Simulation summary

## elemental silicon (space group #12), +4.5% biaxial strain in the (001) plane, other dimensions held
HSE06 hybrid DFT results
theoretical E_g: 0.72 eV
lab value: unstrained Si (phase not stated): band gap 1.12 eV (near room temperature)

## dilithium peroxide (space group #136), at 20 GPa
DD-RSH-CAM results
theoretical E_g: 8.93 eV
lab value: LiO (P63/mmc) at ambient pressure: optical gap 3.0 eV (powder, 295 K, UV/Vis diffuse reflectance)

## Ag2Ga2S3Te (space group #5), +3% biaxial strain in the (001) plane
DD-RSH-CAM results
theoretical E_g: 2.07 eV

## GeZr3C3Sn (space group #38), on the lattice of GeTa3C3Sn
HSE06 hybrid DFT results
theoretical E_g: 0.00 eV

## NaZnAs (space group P-6m2)
mBEEF results
theoretical E_g: 0.52 eV

## wurtzite cadmium monosulfide, -1.5% uniaxial strain along [1-100]
r2SCAN meta-GGA results
theoretical E_g: 1.59 eV
lab value: unstrained CdS (hexagonal, P63mc): band gap 2.53 eV

## KBrCl2 (space group #166), on the lattice of RbBrCl2
HSE06 hybrid DFT results
theoretical E_g: 3.67 eV

## CaCdAl8O14 (space group #5), +1.5% uniaxial strain along [010]
HSE06 hybrid DFT results
theoretical E_g: 5.11 eV